First-principles data

At the PBEsol level, Bi5O12SbW (P1, triclinic) ((010)-plane biaxial strain: +4.5%) shows a calculated lowest direct bandgap of 2.409 eV.
When IrSnTa (F-43m) is measured, the smallest direct gap is 2.4 eV (powder, diffuse reflectance). According to RS-DDH, IrSnTa (F-43m, cubic) has a calculated lowest direct bandgap of 1.899 eV.
At the r2SCAN level, Al3BP4 (R3m) (on the lattice of Al3BAs4) shows a calculated lowest direct bandgap of 1.110 eV.
According to HSE06, ordered BeCd0.5Zn0.5Te2 (I-4, tetragonal) has a calculated lowest direct bandgap of 2.859 eV.